First-principles data

[DD-PBE0+SOC] In2B2O4SeS [Cm]: theoretical band gap = 2.8 eV
[HSE06] Ta3Nb5Mo4 [I4/mmm]: theoretical band gap = 0.0 eV
[HISS] ScPtPdZn [I-4m2]: theoretical band gap = 0.0 eV
[r2SCAN] Sc2NiGa3 [P3m1]: theoretical band gap = 0.0 eV
[HSE12s] Ag2ZnGa2 [P-3m1]: theoretical band gap = 0.0 eV
[LDA] CsCu2BiCl6 [R-3]: theoretical band gap = 2.0 eV
[HISS+SOC] 4H-tin disulfide [P63mc]: theoretical band gap = 2.1 eV [lab value: band gap = 2.22 eV (4-layer polytype, optical absorption)]
[HSEsol+SOC] TiMo3B4 [Pmm2]: theoretical band gap = 0.0 eV
[vdW-DF3-opt2] MgSn [Pm-3m]: theoretical band gap = 0.0 eV
[HSE06+D3(BJ)] AuGaTe2 [P1], (001)-plane biaxial strain: -1%: theoretical band gap = 0.8 eV
[PBEsol] PdIrGeSi [P4mm]: theoretical band gap = 0.0 eV
[N12] Zn4Se3Te [Cm]: theoretical band gap = 1.0 eV
[PBEsol] Ti6MoSn [Pm-3]: theoretical band gap = 0.0 eV
[vdW-DF2] LaYO2H2 [P-4m2]: theoretical band gap = 3.3 eV
[HSE06] trichromium silicide [Pm-3n], (110)-plane biaxial strain: -1.2%: theoretical band gap = 0.0 eV [lab value: unstrained Cr3Si (A15, Pm-3n): band gap = 0 eV (metallic, no gap)]
[LDA] PbSn [R-3m]: theoretical band gap = 0.0 eV
[rev-vdW-DF2] SrTl2O2 [R-3m], constrained to the CaTl2O2 lattice: theoretical band gap = 1.7 eV
[B1WC] ZnBeSi2As4 [I-4]: theoretical band gap = 1.8 eV
[revPBE0] KCsO [P4/nmm]: theoretical band gap = 3.2 eV
[HISS] TaNi6Sn [P4/mmm], (110)-plane biaxial strain: +2%: theoretical band gap = 0.0 eV
[HSE06+D3(BJ)] TaBrCl [P3m1] (remark: doubtful: the cells may be in different spin or electronic states, so their differences needn't come from the stated change): theoretical band gap = 0.0 eV
[evGW@r²SCAN] magnesium telluride [F-43m], [001] axis strained uniaxially by -1%: theoretical band gap = 4.4 eV [lab value: unstrained MgTe (F-43m): band gap = 3.5 eV (quoted in the Experimental column of Table 1)]
[CAM-B3LYP] MgCd4SSe4 [Imm2]: theoretical band gap = 4.4 eV
[HSE06] CdLaAg2 [R-3m]: theoretical band gap = 0.0 eV
[HSE06] Al3GaN2AsP [Cm]: theoretical band gap = 0.0 eV
[HSE06+D3(BJ)] InSbTe2Se [P21/m]: theoretical band gap = 0.2 eV
[r2SCAN] ZrPt4Sn [F-43m], constrained to the ZrNi4Sn lattice: theoretical band gap = 0.0 eV
[PBEsol] CdAl2Te2Se2 [C2]: theoretical band gap = 1.5 eV
[HSE06] GaAl4P4Sb [R3m]: theoretical band gap = 0.6 eV
[r²SCANh] RbBe3ZnPAs2 [Pmm2]: theoretical band gap = 1.2 eV
[HSE06] K2NaVO8 [I-42m]: theoretical band gap = 3.0 eV
[r2SCAN] Ni3S [Cmcm], +1.5% biaxial strain in the (001) plane: theoretical band gap = 0.0 eV